Calculated properties

Formula	Space group	System	Functional	Result	experimental value
copper tantalum telluride	P-43m	-	PBEsol	density 7.267 g/cm³; mean distance to the nearest neighbour 2.587 Å; lattice constant a 5.863 Å; mean distance from the Te site to its 4 nearest neighbours 2.596 Å	a = 5.93 Å (X-ray diffraction)
FeCl3	Pm-3m	-	PBE	net magnetic moment 0.0 μB/atom	-
Hf2ZrTi2S10	-	sheet	r2SCAN+rVV10	ionization energy 6.4 eV	-
ordered In0.5Al0.5As0.25Sb0.75	Pmm2	(100) plane strained biaxially by +1.6%	PET-OMAD-S (machine-learned potential)	volume 31 Å³/atom	-